First-principles data

compound; symmetry; system; method; theoretical energy band gap [eV]; measured
Mg3ZnSi2O8; Cm; +2% uniaxial strain along [001]; HSE06; 5.52; -
Ca2Nb2O7; C2/m; -; rMGGAC; 4.68; Ca2Nb2O7 (phase not stated): band gap = 4.3 eV (powder)
cubic TaTl3Se4; I-43m; at the lattice parameters of Tl3TaS4; HSE06; 2.73; -
A15 Mo3Si; -; -; PBEsol+SOC; 0.00; band gap = 0 eV (a metal, no gap)
CN; Pnnm; -0.5% biaxial strain in the (010) plane; PBEsol+D3(BJ); 3.83; -
hexagonal Ru3V; P63/mmc; -; HSE06; 0.00; -
trigonal SnGeSi; P-3m1; +1.5% (0001) biaxial strain; r²SCAN; 0.00; -
monoclinic Hg2Cd4Se2TeS3; C2; -; HLE17; 1.03; -